* RbCeCuTe4 [P4/nmm]: r²SCAN+rVV10 net moment 0.1 μB/atom
* La3Sc5O12 [Ia-3d], Co on the Sc site (CoSc): the study of a defect (r²SCAN, against HSE06's band edges) defect's formation energy in mid-gap, under the growth that favours it -0.27 eV
* AlTaO4 [C2/m]: HSE06 calculated band gap 5.8 eV
* Ti3GaC [Cmcm]: r²SCAN density 5.33 g/cm³, energy above competing phases -41 meV/atom, cohesive energy 5.66 eV/atom, states at Fermi level 0.63 per eV per atom
* Y3Ru(PO4)4 [P1]: HSE06 calculated band gap 3.0 eV
* Ga2S5(11-1) [C2/m]: r²SCAN+rVV10 (remark: perhaps lowered by a distortion) surface energy 0.2 J/m2
* Li3Pd13 [Amm2]: r²SCAN shear modulus 46 GPa, Young's modulus 125 GPa
* Pd5Al2Si [Pbam], interstitial F atom (F_i): r²SCAN binding energy of one added F atom 1.20 eV, volume that one added F atom takes up 17.3 Å³, change of the cell's net moment with one F atom added 0.00 μB
* CuTaS3 [Pnma]: r²SCAN+rVV10 calculated least direct gap 0.60 eV; vs measured: band gap 1.24 eV (photoluminescence)
* Ba8Pt7HfTe8O48 [P312], (10-11) surface: r²SCAN (remark: may be polar) surface energy 1.0 J/m2
* Sr2La2O5 [Cmcm]: PBEsol energy of formation -3.1 eV/atom
* Hf3Zr2Ge3 [P63/mcm]: r²SCAN bulk modulus 136 GPa
* PbIn2S4 [Pnma], neutral S vacancy defect (VS): r²SCAN+rVV10 change of the net moment by a vacancy 0.00 μB
* Cs2Bi2O5(001) [P1]: r²SCAN (remark: may be polar) surface energy 0.3 J/m2
* PdP4F12 [I-43m]: r²SCAN electronic permittivity by r2SCAN 2.33
* Na2MgSnTe4 [I-42m]: r²SCAN+rVV10 net moment 0.0 μB/atom